Calculated properties

magnesium metasilicate ilmenite
functional: DFT-LDA
isotropic shear modulus: 134 GPa
isotropic Young's modulus: 332 GPa
isotropic Poisson's ratio: 0.243
elastic constant C11: 462 GPa
elastic constant C12: 156 GPa
elastic constant C13: 88.4 GPa
observed: shear modulus = 132 GPa (akimotoite), Poisson's ratio = 0.24 (akimotoite), C11 = 472 GPa (ilmenite, single crystal), C12 = 168 GPa (ilmenite, single crystal), C13 = 70 GPa (ilmenite structure, 298 K); MgSiO3 (phase not stated): Young's modulus = 90 GPa (ceramic)

AlAs (aluminium arsenide), based on the r2SCAN crystal structure
functional: DD-r2SCANH with spin-orbit coupling
calculated least direct gap: 3.12 eV
observed: smallest direct gap = 3.13 eV (Γ point)

SrFe12O19 (SrM) [P63/mmc]
functional: rVV10
net magnetic moment: 0.50 μB per atom
observed: saturation moment per atom = 0.644 μB (magnetoplumbite)

CsSbSe2 [P21/c]
functional: PBE0
volume: 37.5 Å³ per atom
observed: volume = 35.65 Å³/atom (diffraction)

hauerite (manganese disulphide) [Pa-3]
functional: B3LYP
calculated band gap: 2.72 eV
observed: band gap = 2.0 eV (approximate value quoted from Zhou et al.)

orthorhombic silver(I) sulfate
functional: HSEsol
formation energy: -0.98 eV per atom
observed: formation enthalpy = -716 kJ/mol (298.15 K, evaluated thermochemical table)

RbFeMo2O8 (rubidium iron molybdate) [P-3m1]
functional: DFT (r2SCAN)
remark: the highest of several in any direction; with HSE06's ε∞
LO phonon at Γ: 970 cm⁻¹

TiBr2 [P-3m1]
functional: SCAN
lattice constant a: 3.837 Å
lattice constant c: 6.446 Å
observed: a = 3.629, c = 6.492 Å (CdI2 type)

Bi4Ce3Pd3 [I-43d]
functional: revPBE+D3
spin moment of Ce: 0.00 μB

cubic SrTiO3 [Pm-3m]
functional: revPBE
volume: 12.4 Å³ per atom
observed: volume = 11.91 Å³/atom (diffraction)

wolframite InTaO4 [P2/c], on the r2SCAN structure
functional: QSGW with the vertex
calculated least direct gap: 6.72 eV

CdCsInTe3 [C2/c]
functional: DFT (r2SCAN)
formation energy: -0.82 eV per atom